Compound; Symmetry; Theory; Volume [Å³ per atom]; expt.
CrTiC2; R-3m, no. 166; PBEsol; 8.9; -
CuPt-ordered AlInP2; -; PBEsol; 22.8; -
TiSeTe; R3m, no. 160; PBE+D3(BJ); 23.8; -
4H-silicon carbide; -; r2SCAN; 10.3; SiC (24-layer polytype, R3m): volume 10.37 Å³/atom (diffraction)